Calculated properties

Zn3S2Se (R3m), +3% biaxial strain in the (0001) plane / DSH / calculated energy gap: 3.20 eV
RhBr₃ (C2/m), under 2 GPa pressure / HSE06+D3 / calculated smallest valence-to-conduction band gap at the same k-point: 2.601 eV
ordered RuGa₀.₅Al₀.₅ (Fm-3m), lattice fixed to that of Co₂GaAl / HSE06 / DOS near E_F (about ±0.2 eV): 0.527 states/eV per atom / Fermi velocity averaged over the Fermi surface: 7.182 10⁵ m/s
B2NP (P-4m2), at 4 GPa / PET-OMAD-S (machine-learned potential) / mean atomic volume: 8.4 Å3/atom
MoAgPt (I4mm), lattice fixed to that of MoRhPt / PBEsol / resistivity ρ at 300 K: 11.5 μΩ·cm
ordered CuGaSeTe₀.₅S₀.₅ (C2) / PBEsol / mean atomic volume: 21.8 Å3/atom
CsAgSe (P4/nmm) / SG4 (remark: without LO-TO splitting) / highest optical phonon frequency at Γ: 136 cm⁻¹
Ir5Pt3 (P4/mmm), at 7.5 GPa / PBEsol / frequency of the lowest Γ-point optical mode (negative values denote imaginary frequencies): 54.56 cm⁻¹
ordered In₀.₂Ga₀.₆Al₀.₂Sb (R3m), +2% biaxial strain parallel to (0001) / PBEsol / mean atomic volume: 30.7 Å3/atom
LaYCN₂O₂ (P3m1), under 20 GPa pressure / HSE06 / calculated energy gap: 5.24 eV
AsF4 (P1), at 3 GPa / rVV10 / maximum first-shell bond length around arsenic: 2.036 angstrom / ΔV/V: -13.20 %
K2NiF4-type Ba₂SnO₄ / CHGNet 0.3.0 (machine-learned potential) / mean atomic volume: 17.1 Å3/atom [measured: volume = 16.17 Å³/atom (diffraction)]
Zn₂HfO₄ (C2/m), +1% biaxial strain parallel to (010) / PBEsol / mean atomic volume: 12.9 Å3/atom
ordered Al₀.₅Ga₀.₅SbO₄ (P2) / PBEsol / polycrystalline transverse sound velocity: 4.111 km/s / elastic Debye temperature θ_D: 625.4 K
monoclinic CaC₂-III / PET-MAD-S 1.6+D3(BJ) (machine-learned potential) / mean atomic volume: 16.2 Å3/atom [measured: CaC2 (P-1): volume = 16.32 Å³/atom (diffraction)]
Mg3Cd2HgTe6 (P3m1) / PBEsol / mean atomic volume: 33.9 Å3/atom
ZrAs₂O₆F₂ (P-3m1), under 8 GPa pressure / HSE06+D3 / calculated smallest valence-to-conduction band gap at the same k-point: 5.675 eV
Hf₂CrIn (P4/mmm), +2.4% [100] uniaxial strain, lateral dimensions fixed / PET-OMat-S (machine-learned potential) / frequency of the lowest Γ-point optical mode (negative values denote imaginary frequencies): 71.67 cm⁻¹
Lu₂BiSbO₆ (R3), +0.5% biaxial strain parallel to (0001) / HSE06 / calculated smallest valence-to-conduction band gap at the same k-point: 4.230 eV
wolframite-type NiMoO4 (P2/c) / HSE06 (remark: not the ground state; without LO-TO splitting) / highest optical phonon frequency at Γ: 898 cm⁻¹ [measured: highest zone-centre phonon = 852 cm⁻¹ (polycrystal, 295 K, Raman spectroscopy)]
Sc₃Pt₂Au (P4/mmm) / LDA / DOS near E_F (about ±0.2 eV): 0.673 states/eV per atom
InBiS₂ (P2/c), lattice fixed to that of AlBiS₂ / OFR2 / DOS near E_F (about ±0.2 eV): 0.111 states/eV per atom
TiNiCoAl (F-43m), at 8 GPa / BEEF-vdW / mean atomic volume: 12.1 Å3/atom
Ba4SrTe5 (R-3m), +1.2% uniaxial strain along [0001] / rev-vdW-DF2 / mean atomic volume: 42.2 Å3/atom